- CsSnF3 (010) surface (space group Pnma), 6.8 Å thick film: HSE06 calculated VBM–CBM gap 3.60 eV
- Fe2P2O7 (space group C2/m): HSE06 calculated VBM–CBM gap 0.91 eV
- NiAs-type PdTe (10-10) surface, 14.4 Å thick film: PBEsol calculated VBM–CBM gap 0.00 eV; vs experimental value: bulk PdTe (NiAs type, P63/mmc): band gap = 0 eV (a metal, no gap)
- Pd3Sb2 (010) surface (space group Ibam), 16.3 Å thick film: r2SCAN calculated VBM–CBM gap 0.00 eV
- ScGe2 (001) surface (space group Cmcm), 5.7 Å thick film: BEEF-vdW calculated VBM–CBM gap 0.00 eV; vs experimental value: bulk ScGe2 (Cmcm): band gap = 0 eV (a metal, no gap)
- KNaPH (11-20) surface (space group P3m1), 12.4 Å thick film: HSE06 calculated VBM–CBM gap 1.57 eV
- Li2CdGeS4 (space group Pmn21): HSEsol calculated VBM–CBM gap 3.37 eV; vs experimental value: band gap = 3.15 eV
- Ir2AuSi2 (space group I4/mmm): HISS+SOC calculated VBM–CBM gap 0.00 eV
- LaTaN2O (space group Pmc21), (110) surface, 9.9 Å film: HSE06 calculated VBM–CBM gap 2.85 eV; vs experimental value: bulk LaTaN2O (monoclinic perovskite, C2/m): band gap = 1.95 eV (powder, UV-vis diffuse reflectance)
- Sc3ZnGa3Ge2 (10-10) surface (space group P-62m), 11.8 Å thick film: r²SCAN+D3(BJ) calculated VBM–CBM gap 0.00 eV
- NbW8 (100) surface (space group I4/mmm), 4.8 Å thick film: HSE12 calculated VBM–CBM gap 0.00 eV
- NbW2S5Te (space group Cm): r²SCAN+D3(BJ) calculated VBM–CBM gap 0.00 eV
- LaAg2Sn2 (100) surface (space group I4/mmm), 9.0 Å thick film: HSE06 calculated VBM–CBM gap 0.00 eV
- GaGe2Bi, (110)-oriented slab, ≈8 Å thick, Bi → Sn substitution at the outermost Bi sites: MS-B86bl calculated VBM–CBM gap 0.00 eV
- NiPSe3 (space group R-3), nanosheet, 2L: HSE06+D3 (remark: not the ground state) calculated VBM–CBM gap 1.73 eV; vs experimental value: bulk NiPSe3 (C2/m): optical gap = 1.2 eV
- PtNiZn3 (010) surface (space group C2/c), 13.6 Å thick film: HSE12 calculated VBM–CBM gap 0.00 eV
- Sc5ZrIn4 (101) surface (space group P4/mmm), 9.7 Å thick film: r²SCAN+SOC calculated VBM–CBM gap 0.00 eV
- SrRhGa (100) surface (space group P4/nmm), 8.7 Å thick film: PBEsol+DMFT calculated VBM–CBM gap 0.00 eV
- Ba2Sr2Bi2S (space group I4/mmm): AM05 calculated VBM–CBM gap 0.67 eV
- ScZrP2 (11-20) surface (space group R-3m), 5.5 Å thick film: r²SCAN+SOC calculated VBM–CBM gap 0.00 eV
- MgIn2 (space group Cm): r2SCAN calculated VBM–CBM gap 0.00 eV
- LiCdPSe4 (space group I-4): HISS+SOC calculated VBM–CBM gap 3.28 eV
- Co2Pt3Ni (space group P-3m1): PBEsol+SOC calculated VBM–CBM gap 0.00 eV
- InGaAl4N2P4 (space group Cm): r2SCAN calculated VBM–CBM gap 1.08 eV